1. orthorhombic barium dititanate (BaTi2O5) in Pnma, No. 62, +1.6% uniaxial deformation along [010], cell otherwise fixed: B1WC calculated direct band gap 4.459 eV
2. monoclinic ordered Mg0.25Zn0.75Se in Cm, No. 8: SCAN0 calculated direct band gap 3.488 eV
3. rock-salt zinc sulfide: HSE06 calculated direct band gap 3.408 eV, G_H 52.68 GPa, isotropic Young's modulus in the Voigt–Reuss–Hill (VRH) scheme 133.5 GPa, elastic stiffness coefficient c11 152.4 GPa, elastic stiffness coefficient c12 67.09 GPa, elastic stiffness coefficient c44 60.68 GPa [expt.: ZnS (F-43m): Young's modulus = 74.5 GPa (Cleartran grade); ZnS (cubic, F-43m): band gap = 3.8 eV (single crystal); ZnS (sphalerite, F-43m): shear modulus = 32.3 GPa (isotropic polycrystal average)]
4. tetragonal MnFe8Ru3Pd4 in P4mm, No. 99: GGA-PBEsol (remark: doubtful) bulk elastic modulus 193 GPa
5. orthorhombic V4WCr3N4 in Amm2, No. 38: PBEsol+DMFT largest persistent d-electron local moment in the paramagnet 0.162 μ_B, largest equal-time local magnetic moment of any d shell 1.953 μ_B, quasiparticle mass renormalisation 1.293
6. CS2 in Pa-3: HSE06+D3 bulk elastic modulus 3 GPa
7. monoclinic InGaB4As6 in Cm, No. 8, -2% [001] uniaxial strain: PET-OMat-S (machine-learned potential) cell volume per atom 17.2 Å³ per atom
8. hexagonal Hf3Zr3FeSb2 in P-62m, No. 189: GGA-PBEsol cell volume per atom 20.3 Å³ per atom
9. tetragonal NpPd2Si2 in I4/mmm, No. 139: PBEsol+SOC maximum local spin moment 3.168 μ_B, largest magnitude of the atomic orbital moment μ_L 3.111 μ_B
10. Pb2TeSe6 in P-31m: rev-vdW-DF2 min. optical phonon freq. at Γ (imag. as negative) -63.21 cm^-1
11. Mn in Fm-3m, at 10 GPa: WC cell volume per atom 10.1 Å³ per atom [expt.: Mn (I-43m) at ambient pressure: volume = 12.21 Å³/atom (298 K, diffraction)]
12. hexagonal Ca2AgAuAs2 in P-6m2, No. 187: GGA-PBEsol density of states within about 0.4 eV of the Fermi energy 0.143 states/eV per atom
13. rhombohedral RhCu3Al3 in R3m, No. 160: GGA-PBEsol density of states within about 0.2 eV of the Fermi energy 0.400 states/eV per atom
14. orthorhombic ScSe3 in Cmcm, No. 63, -1.2% [010] uniaxial strain: rev-vdW-DF2 cell volume per atom 21.0 Å³ per atom
15. monoclinic TaWO5 in C2/c, No. 15: MACE-MPA-0 (machine-learned potential) min. optical phonon freq. at Γ (imag. as negative) -32.79 cm^-1
16. TiCr3C2N2 in C2/m, on the lattice of HfCr3C2N2: GGA-PBEsol density of states within about 0.2 eV of the Fermi energy 0.485 states/eV per atom